Simulation summary

Calculations on Ru₃SiSnY (space group P-6m2) (+3.6% biaxial strain in the (0001) plane, other dimensions held) with PBE yield a net moment of 0.12 μB/atom.

Calculations on alpha-quartz O₂Si (space group P3₂21) (+2.4% uniaxial strain along [0001], other dimensions held) with PBEsol yield an energy relative to the unstrained cell of 1.644 meV/atom and a uniaxial stress, positive in tension of 2.035 GPa.

Calculations on Ge₂SbScTe₅ (space group P3m1) with rev-vdW-DF2 yield a mean electron mass of 0.30 m_e.

Calculations on As₄CdCu₃Mg₂ (space group P-42m) with PET-OMat-S (machine-learned potential) (remark: without LO-TO splitting) yield a top optical phonon of 256 cm-1.

With WC, we obtain for HfO₆SnZn₂ (space group R3) a mean electron mass of 0.28 m_e.

With PBEsol+D3, we obtain for AlAs₆In₇Sb₂ (space group Pm) a calculated band gap of 0.00 eV.

Calculations on O₂SnZn (space group P4mm) with LDA yield a volume of 15.4 Å³/atom.

Measurements on BiI0.5Br0.5 (alloy, C2/m) find a band gap of 0.1 eV (77 K, laser ARPES on cleaved). Calculations on ordered BiI₀.₅Br₀.₅ (space group Cm) (+3% shear strain between [100] and [010]) with HSE06@PBE yield a calculated smallest direct gap of 0.824 eV.

With PBE+rVV10L, we obtain for a 2D sheet of ordered MoS₀.₅Se₁.₅ a calculated band gap of 1.60 eV.

With r²SCAN, we obtain for MnRu₃ (space group P4/mmm) (on the lattice of MnNi3) a density of states within about 0.4 eV of the Fermi level of 0.807 states/eV per atom and a largest spin moment on one atom of 2.241 μB.

Calculations on AlNbO₄ (space group P-4m2) with r²SCAN yield a volume of 9.8 Å³/atom.

With r²SCAN, we obtain for TaNS (space group C2/m) a volume of 19.5 Å³/atom.

Calculations on AgPtRu₂ (space group P3m1) (at 4 GPa) with LDA yield a density of states within about 0.4 eV of the Fermi level of 0.657 states/eV per atom.

Calculations on AlIn₂P₃ (space group Imm2) with GLLB-SC yield a calculated band gap of 2.45 eV.

Calculations on CrO₆Te (space group P4mm) (at 10 GPa) with SCAN yield a calculated smallest direct gap of 0.208 eV.

As measured, SZn (P63mc) has a volume of 19.81 Å³/atom (diffraction). With MACE-MPA-0+D3(BJ) (machine-learned potential), we obtain for wurtzite SZn a volume of 19.5 Å³/atom.